La4Au2O9 (Pbcn): calculated and measured properties

Volume. Experiment gives 15.46 Å³/atom (diffraction). Calculations give 15.53 Å³/atom with DFT-r2SCAN.